compound; space group; case; functional; result; measured
ZrCo₂Si₂; I4/mmm, #139; -; DFT (PBEsol); resistivity ρ at 300 K 12 μΩ-cm; -
MgMoPt; F4̄3m, #216; -; DFT (r2SCAN); mean atomic volume 18 Å³/atom; -
NaSrBe2Ge2; P63/mmc; -; DFT (r2SCAN); mean atomic volume 21 Å³/atom; -
TlYSe₂; R3̄m, #166; -; r2SCAN+rVV10; "hole effective mass in the heaviest direction 0.44 mₑ; vertical energy spacing from the valence band edge to the next band below 1.12 eV; minimum energy separation to the next conduction band for states near the CBM 0.00 eV; smallest energy separation to the next band among states near the valence band maximum 1.03 eV; average effective mass of the heavier carrier 0.79 mₑ"; -
CuAlTe2; I-42d; -; Boltzmann equation in PBEsol; average lattice thermal conductivity at room temperature (PBEsol) 11.7 W/mK; thermal conductivity = 5.6 W/(m K) (300 K, less the electrons' part)
CaLa2GeBr4; P-3m1; gap: G0W0, wavelength: 1064, thickness: 500; derived from G0W0 from r2SCAN; quasi-particle gap from single-shot GW 0.78 eV; -
K₂IrC₂; P3̄m1, #164; -; r2SCAN+rVV10; "volumetric mass density 4.09 g/cm^3; formation energy with respect to competing phases 219 meV atom⁻¹; E_coh per atom 4.77 eV per atom; density of states at the Fermi level 0.19 per eV per atom"; -
TlTaBr₅Cl₃; P1̄, #2; -; r2SCAN, of the electrons alone, at long wavelengths; "n_max − n_min 0.476; index of refraction 2.166"; -
LiSH; P4/nmm, #129; -; r2SCAN+rVV10; heat of formation -0.8 eV per atom; LiSH (phase not stated): formation enthalpy = -254.4 kJ/mol
BaSrInNbO₆; F4̄3m, #216; -; G0W0 with spin-orbit coupling; calculated electronic band gap 5.6 eV; -
Na2TiO3; C2/m; -; DFT (r2SCAN); "volumetric mass density 3.55 g/cm^3; formation energy with respect to competing phases 10 meV atom⁻¹; E_coh per atom 5.21 eV per atom"; Na2TiO3 (phase not stated): density = 3.19 g/cm³
TbNi₂Pb; Fm3̄m, #225; -; DFT (r2SCAN); heat of formation -0.3 eV per atom; -
AsTeCl; P21/c; -; r2SCAN+D4; magnetic moment per atom 0.0 μ_B/atom; -
CaSnI4; P21/m; -; r2SCAN+rVV10; mean atomic volume 40 Å³/atom; -
Nb₄C₂SCl₂; R3m, #160; wavelength: 1240, thickness: 10; r2SCAN+rVV10; "smallest principal value of ħω_p 0.50 eV; width of the transparency window above the lowest plasmon 0.00 eV; 1240 nm reflectivity 66 %; LSPR quality factor −ε′/ε″ (λ = 1240 nm) 0.31; perceptual lightness L* 81; a* (+ red, − green) -10"; -
orthorhombic BiB₃O₆; -; -; hybrid DFT (HSE06); "calculated smallest direct band-gap energy E_g,dir 5.47 eV; calculated SOC-corrected band gap 4.36 eV; volumetric mass density 6.36 g/cm^3; formation energy with respect to competing phases 10 meV atom⁻¹"; "BiB3O6 (C2): band gap = 4.55 eV (single crystal); BiB3O6 (C2): density = 4.9 g/cm³"
AgBiS2; R-3m; -; DFT (r2SCAN); heat of formation -0.3 eV per atom; AgBiS2 (phase not stated): formation enthalpy = -118.6 kJ/mol (298 K, EMF)
MnP-type RhSb; -; -; r2SCAN+rVV10; calculated electronic band gap 0.0 eV; -
PbZnTe₂; P3m1, #156; -; r2SCAN+rVV10; "volumetric mass density 6.92 g/cm^3; formation energy with respect to competing phases 40 meV atom⁻¹; E_coh per atom 2.92 eV per atom"; -
NaSnP; R3m, #160; -; r2SCAN+rVV10; magnetic moment per atom 0.0 μ_B/atom; -
PbS; Cmcm, #63; -; r2SCAN+rVV10; conduction-band effective mass 0.24 mₑ; PbS (Fm-3m): electron mass = 0.16 m_e (300 K, n-type, 1-17e17 cm-3, apparent Faraday mass assuming spherical energy surfaces, Faraday rotation)
LiHf₂TiN₄; I4̄m2, #119; -; DFT (r2SCAN); bulk modulus 239 GPa; -
alpha-spodumene (LiAlSi₂O₆); -; -; DFT (r2SCAN); "volumetric mass density 3.17 g/cm^3; E_coh per atom 6.18 eV per atom"; density = 3.18 g/cm³ (spodumene, single crystal)
Au₂Se; Pn3̄m, #224; -; DFT (r2SCAN); "volumetric mass density 9.26 g/cm^3; formation energy with respect to competing phases 91 meV atom⁻¹; E_coh per atom 3.12 eV per atom"; -
OF2; Aea2; no spin; r2SCAN+rVV10; mean atomic volume 14 Å³/atom; -
Sr2AgO3; Immm; element: O; r2SCAN, with a core hole; "average O 1s binding energy (core-hole method) 528.53 eV; ΔE_B of O 1s (max − min over sites) 0.40 eV"; -
LiVPO₄; Pnma, #62; -; r2SCAN+U; magnetic moment per atom 0.0 μ_B/atom; -
Hf₃AlB₄; P6̄m2, #187; -; DFT (r2SCAN); heat of formation -0.9 eV per atom; -
CsLuCdSe₃; Cmcm, #63; -; DFT (r2SCAN); heat of formation -1.6 eV per atom; -
AlMoO₄; C2/m, #12; -; DFT (LDA); "high-frequency dielectric constant 6.59; min. optical phonon freq. (Γ point) 145 cm⁻¹; top of the phonon spectrum at Γ with the LO–TO correction applied 895 cm⁻¹; total hyperbolic bandwidth 609 cm⁻¹"; -
Ba₄HgZnAs₄; I222, #23; -; r2SCAN+rVV10; heat of formation -1.1 eV per atom; -
KI₅O₁₃; C2, #5; -; r2SCAN+rVV10; calculated smallest direct band-gap energy E_g,dir 3.26 eV; -